formula & method & remark & volume [Å³/atom] & experimental value \\
\hline
L12 Fe$_{3}$Ge & r2SCAN & doubtful & 12.3 & Fe3Ge (P63/mmc): volume 12.21 Å³/atom (diffraction) \\